{"compound": "MgO", "space_group": "F-43m, no. 216", "method": "DFT-PBE", "average volume per atom [A^3/atom]": 12.3, "observed": "MgO (Fm-3m): volume 9.35 Å³/atom (300 K, diffraction)"}
{"compound": "CdNiO2", "space_group": "P3m1, no. 156", "method": "PET-OMat-S (machine-learned potential)", "average volume per atom [A^3/atom]": 14.5}
{"compound": "Ge2SiC", "space_group": "P3m1", "method": "DFT (r2SCAN)", "average volume per atom [A^3/atom]": 16.5}
{"compound": "NiPtSi2", "space_group": "Pmc2_1, no. 26", "method": "MACE-MPA-0 (machine-learned potential)", "average volume per atom [A^3/atom]": 13.7}
{"compound": "Zr3WRu2Si3", "space_group": "Amm2", "method": "DFT-PBEsol", "average volume per atom [A^3/atom]": 16.0}
{"compound": "KLaO6Ti2", "space_group": "I-42m, no. 121", "method": "MS2", "average volume per atom [A^3/atom]": 11.9}
{"compound": "Ga4S2SeTe", "space_group": "Pm, no. 6", "method": "DFT-PBEsol", "remark": "doubtful", "average volume per atom [A^3/atom]": 25.5}
{"compound": "TaNbSe8", "space_group": "P422", "method": "SevenNet-0 (machine-learned potential)", "average volume per atom [A^3/atom]": 23.5}
{"compound": "tetragonal BaO3Ti", "method": "rigid-ion Morse (force field)", "remark": "doubtful", "average volume per atom [A^3/atom]": 12.8, "observed": "volume 12.86 Å³/atom (diffraction)"}
{"compound": "GeHfO4", "space_group": "I-4m2, no. 119", "method": "PET-MAD-S 1.6+D3(BJ) (machine-learned potential)", "average volume per atom [A^3/atom]": 12.2, "observed": "GeHfO4 (I41/a): volume 10.34 Å³/atom (diffraction)"}
{"compound": "GePt2Si", "space_group": "Pmma, no. 51", "method": "DFT-PBE", "average volume per atom [A^3/atom]": 15.6}
{"compound": "TaNb3S8", "space_group": "Cmmm", "method": "DFT-PBEsol", "average volume per atom [A^3/atom]": 19.8}
{"compound": "Li3NbTe4", "space_group": "P-43m, no. 215", "method": "DFT-PBE", "average volume per atom [A^3/atom]": 36.0}
{"compound": "Mg6SiSnGe", "space_group": "Imm2", "method": "DFT-PBE", "average volume per atom [A^3/atom]": 23.2}
{"compound": "CdHgS4Zn2", "space_group": "P3m1, no. 156", "method": "PET-OMat-S+D3(BJ) (machine-learned potential)", "average volume per atom [A^3/atom]": 22.4}
{"compound": "β-N4Si3", "method": "MACE-MPA-0 (machine-learned potential)", "average volume per atom [A^3/atom]": 10.6, "observed": "volume 10.39 Å³/atom (200 K, diffraction)"}
{"compound": "Ni3Sn4", "space_group": "C2/m", "method": "DFT-PBE", "average volume per atom [A^3/atom]": 18.3, "observed": "volume 17.86 Å³/atom (diffraction)"}
{"compound": "Ba2AlNbO6", "space_group": "P4/mmm", "method": "SevenNet-l3i5 (machine-learned potential)", "average volume per atom [A^3/atom]": 13.4}
{"compound": "O3PdSr2", "space_group": "Immm, no. 71", "method": "DFT-PBEsol", "average volume per atom [A^3/atom]": 14.8, "observed": "volume 15.05 Å³/atom (diffraction)"}
{"compound": "MgO4Zn3", "space_group": "Cm, no. 8", "method": "MACE-MPA-0 (machine-learned potential)", "average volume per atom [A^3/atom]": 12.3}
{"compound": "Ti2C", "space_group": "R-3m", "method": "DFT (LDA)", "average volume per atom [A^3/atom]": 12.6}
{"compound": "Cd2SSe", "space_group": "Cm", "method": "Stillinger-Weber (force field)", "average volume per atom [A^3/atom]": 26.2}
{"compound": "In3AsSb2", "space_group": "P3m1", "method": "SevenNet-l3i5 (machine-learned potential)", "average volume per atom [A^3/atom]": 34.3}
{"compound": "Al6CoCu2Ni", "space_group": "P3m1, no. 156", "method": "EAM (force field)", "average volume per atom [A^3/atom]": 15.8}
{"compound": "CuPt-type AlInP2", "method": "DFT-PBE", "average volume per atom [A^3/atom]": 23.5}
{"compound": "Fe2Ni3", "space_group": "R-3m, no. 166", "method": "MACE-MPA-0 (machine-learned potential)", "average volume per atom [A^3/atom]": 11.3}
{"compound": "cubic antiperovskite OPbSr3", "method": "PBE+D3(BJ)", "average volume per atom [A^3/atom]": 27.8, "observed": "volume 27.32 Å³/atom (diffraction)"}
{"compound": "Cu2LaNi3", "space_group": "P6/mmm, no. 191", "method": "DFT (LDA)", "average volume per atom [A^3/atom]": 13.8}
{"compound": "Cr3Fe", "space_group": "Fm-3m, no. 225", "method": "PET-OMat-S (machine-learned potential)", "remark": "not the ground state", "average volume per atom [A^3/atom]": 11.5}
{"compound": "Hf2O2STe", "space_group": "P2_1, no. 4", "method": "DFT (LDA)", "average volume per atom [A^3/atom]": 16.0}
{"compound": "Ga3In", "space_group": "Pmmm, no. 47", "method": "DFT-PBE", "average volume per atom [A^3/atom]": 21.0}
{"compound": "GeSn", "space_group": "I-4m2, no. 119", "method": "DFT (r2SCAN)", "average volume per atom [A^3/atom]": 28.8}